BST 50/50 (space group P4/mmm, #123) by WC (remark: doubtful: it includes the strain energy of another functional's geometry) → E_f -3.38 eV per atom
GeSnO4 (space group Cmmm) by rigid-ion Morse (force field) → average volume per atom 10.6 A^3/atom
w-aluminium nitride, uniaxial [11-20] strain of -1% by MEAM (force field) (remark: without LO-TO splitting) → top zone-centre optical mode 813 cm^-1 [observed: AlN (F-43m): highest zone-centre phonon 646 cm⁻¹ (film, infrared spectroscopic ellipsometry)]
SrPbAsBr (space group Pmm2, #25) by PBE+D3 → E_f -0.88 eV per atom
CuVSSe (space group Pmm2), -1% biaxial strain in the (001) plane by LDA → net magnetization 0.50 μ_B/atom
Hf4W3 (space group Imm2, #44) by r2SCAN+rVV10 (remark: doubtful: it includes the strain energy of another functional's geometry) → E_f 0.36 eV per atom
YNbN2S (space group P-6m2), +1% uniaxial strain along [0001], other dimensions held by PBE0@PBE → calculated smallest valence-to-conduction band gap at the same k-point 2.077 eV
LaYAl2O6 (space group P4/mmm, #123) by LDA → calculated electronic band gap 3.05 eV
ordered W0.5Mo0.5 (space group Cmmm, #65) by SCAN → E_f 0.02 eV per atom
Cu2HgPbTe4 (space group I-42m, #121) by PET-MAD-S 1.6 (machine-learned potential) → bulk elastic modulus 44 GPa
Y2Al5BN8 (space group P3m1, #156) by PBE → directional harmonic mean hole mass ⟨1/m_h*⟩⁻¹ 0.908 mₑ
ordered TlBr0.5I0.5 (space group P4/mmm, #123) by PBEsol → average volume per atom 38.4 A^3/atom
BiAs6 (space group C2/m, #12) by PBEsol → crystallographic density D_x 7.306 g/cm^3, mean distance to the closest neighbouring atom 2.713 angstrom, a-axis length 11.78 angstrom, cell parameter along the b axis 3.908 angstrom, unit-cell parameter c 8.393 angstrom, β angle of the conventional unit cell 129.2 degrees
Ge3Si2 (space group R-3m), +1.2% biaxial strain in the (0001) plane by r²SCAN → calculated smallest valence-to-conduction band gap at the same k-point 0.750 eV
Na2Co4Zn2O7 (space group P4_2nm, #102) by PBE+U → highest spin moment of any atom 2.620 μ_B
AsGa3N4 (space group P3m1, #156) by GW (G0W0 from PBE) → calculated smallest valence-to-conduction band gap at the same k-point 0.885 eV